Cd3ZnO4 (P-43m), at 300 K; r2SCAN; 50% thermal conductivity accumulation frequency at 100 nm grain size 63 cm^-1; 90% thermal conductivity accumulation frequency at 100 nm grain size 132 cm^-1
In5AgSe8 (P-42m); r2SCAN and r2SCAN+rVV10 (remark: signs depend on the cell's orientation); electronic part of the linear electro-optic coefficient r41 3.75 pm/V; electronic part of the linear electro-optic coefficient r63 3.72 pm/V
Nb3B4 (Immm); r2SCAN; a-axis CTE at 300 K 3.9 ppm/K; b-axis CTE at 300 K 7.0 ppm/K; lattice thermal expansion coefficient (1/c)(dc/dT) at 300 K 5.1 ppm/K [experiment: linear thermal expansion coefficient = 9.9 10⁻⁶/K (300 to 1300 K)]
AlIn2Sb3 (I-4m2); HSE06 + SOC; intrinsic Seebeck coefficient at 600 K with DOS scattering -596 μV K⁻¹; intrinsic Seebeck coefficient at 900 K with DOS scattering -400 μV K⁻¹
Ta2Ca4O9 (P-3c1), free carriers (electrons); HSE06 + SOC (remark: The electrons are so heavy that they may hop rather than move in bands, which the calculation assumes); thermopower at 600 K for a doping level of 1e+18 cm⁻³ -811 μV K⁻¹; thermopower at 600 K for a doping level of 1e+19 cm⁻³ -613 μV K⁻¹; thermopower at 600 K for a doping level of 1e+20 cm⁻³ -415 μV K⁻¹; thermopower at 600 K for a doping level of 1e+21 cm⁻³ -222 μV K⁻¹
BeLiP (P4/nmm), free carriers (electrons); HSE06 + SOC; thermopower at 600 K for a doping level of 1e+18 cm⁻³ -473 μV K⁻¹; thermopower at 600 K for a doping level of 1e+19 cm⁻³ -279 μV K⁻¹; thermopower at 600 K for a doping level of 1e+20 cm⁻³ -116 μV K⁻¹; thermopower at 600 K for a doping level of 1e+21 cm⁻³ -103 μV K⁻¹
Mg3Al2Se6 (R3); r2SCAN+rVV10; average vibrational frequency of the magnesium atoms 255 cm^-1; average vibrational frequency of the aluminum atoms 306 cm^-1; average vibrational frequency of the selenium atoms 139 cm^-1
LaYO2Te (I4mm); r2SCAN; specific heat c_v at 298 K 0.281 kJ/(kg K)
praseodymium pentaphosphide (PrP5) (P21/m); r2SCAN + SOC (remark: The undoped crystal's own electrons and holes change the coefficient by 10 μV/K or more up to 10¹⁸ per cm³ at 300 K, up to 10²⁰ at 600 K and up to 10²⁰ at 900 K, and the second set's often at heavier doping and lower temperature too. Those values, of which some even have their sign reversed, hang on the gap, and on giving electrons and holes the same relaxation time. r2SCAN usually makes a gap too narrow. In the DFT code and without spin-orbit coupling, HSE06 gives these bands a gap of 0.53 eV); Seebeck coefficient along the most conductive principal axis at 300 K without doping 22 μV K⁻¹; Seebeck coefficient along the most conductive principal axis at 600 K without doping -5 μV K⁻¹; Seebeck coefficient along the most conductive principal axis at 900 K without doping -22 μV K⁻¹; thermopower S at 300 K (undoped, direction of second-highest electrical conductivity) -268 μV K⁻¹; thermopower S at 600 K (undoped, direction of second-highest electrical conductivity) -196 μV K⁻¹; thermopower S at 900 K (undoped, direction of second-highest electrical conductivity) -164 μV K⁻¹
UBa2Na2O2S4 (P-1); r2SCAN; F_vib(50 K) 36 meV/atom; F_vib(100 K) 32 meV/atom; F_vib(200 K) 13 meV/atom; F_vib(298 K) -17 meV/atom; F_vib(600 K) -149 meV/atom; F_vib(1000 K) -383 meV/atom
DyAsSe (Pnma), at 300 K; r2SCAN (remark: metallic, and in good metals electrons carry most of the heat; the lattice part leaves out scattering by electrons, so may be too high); lattice thermal conductivity 5.8 W/(m·K); isotopically pure lattice thermal conductivity 6.0 W/(m·K); polycrystalline lattice thermal conductivity (100 nm grain size) 4.5 W/(m·K); thermal diffusivity of the lattice 3.3 mm²/s; constant-volume volumetric heat capacity ρc_v 1.79 MJ/(m³ K); heat-capacity-weighted anharmonic linewidth-to-frequency ratio in percent 0.72
defect chalcopyrite zinc indium telluride; r2SCAN+rVV10 (remark: without LO-TO splitting); highest optical phonon frequency at Γ 182 cm^-1 [experiment: highest zone-centre phonon = 171 cm⁻¹ (far-infrared reflectivity)]
MgIn2Te2Se2 (C2); r2SCAN+rVV10 and r2SCAN; maximum TSM electromechanical coupling k² 2.1 %; max. e31,f (clamped film) 0.22 C/m²; maximum energy harvesting figure of merit 0.55 GPa
NdTeCl (P4/nmm); r2SCAN and r2SCAN+rVV10; static relative permittivity 16
rock-salt lanthanum phosphide, free carriers (electrons); r2SCAN + SOC (remark: The undoped crystal's own electrons and holes change the coefficient by 10 μV/K or more up to 10¹⁹ per cm³ at 300 K, up to 10¹⁹ at 600 K and up to 10²⁰ at 900 K, and the second set's often at heavier doping and lower temperature too. Those values hang on the gap, and on giving electrons and holes the same relaxation time. r2SCAN usually makes a gap too narrow. HSE06 gives these bands a gap of 0.07 eV); thermopower at 300 K for a doping level of 1e+18 cm⁻³ -130 μV K⁻¹; thermopower at 300 K for a doping level of 1e+19 cm⁻³ -172 μV K⁻¹; thermopower at 300 K for a doping level of 1e+20 cm⁻³ -70 μV K⁻¹; thermopower at 300 K for a doping level of 1e+21 cm⁻³ -22 μV K⁻¹
BaSr3S4 (P4/mmm), at 600 K; r2SCAN+rVV10; cubic force at classical thermal amplitudes (% of harmonic) 25; four-phonon percentage of the total scattering rate of heat-carrying phonons 13; Wigner coherence term as a percentage of total κ_L 5
BiY3O6 (R-3); r2SCAN; highest LO frequency of the IR-active modes 595 cm^-1
antiperovskite PbLa3C; r2SCAN; phonon cutoff energy 49 meV
high-temperature WLa2O6; r2SCAN; NN W–O separation 1.77 Å; NN La–O separation 2.35 Å
copper molybdate-III (P-1); r2SCAN; average vibrational frequency of the copper atoms 198 cm^-1; average vibrational frequency of the molybdenum atoms 273 cm^-1; average vibrational frequency of the oxygen atoms 457 cm^-1
hR3-calcium disilicide; r2SCAN; average vibrational frequency of the calcium atoms 177 cm^-1; average vibrational frequency of the silicon atoms 285 cm^-1
MoZrO4 (C2/m), at 300 K; r2SCAN+U; phonon thermal conductivity in the a direction inside one 100 nm grain 9.9 W/(m·K); single-grain lattice thermal conductivity κ_l (b axis, 100 nm grain) 10 W/(m·K); κ_L ∥ c (within one 100 nm grain) 18 W/(m·K)
NbSe2Br2 (C2/m), free carriers (electrons); HSE06 + SOC; maximum power factor divided by relaxation time at 300 K 38 ×10¹⁰ W/(m K² s); maximum power factor divided by relaxation time at 600 K 59 ×10¹⁰ W/(m K² s); maximum power factor divided by relaxation time at 900 K 67 ×10¹⁰ W/(m K² s)
CoNa5O2S (P4/mmm); r2SCAN; E_form -1.3 eV/atom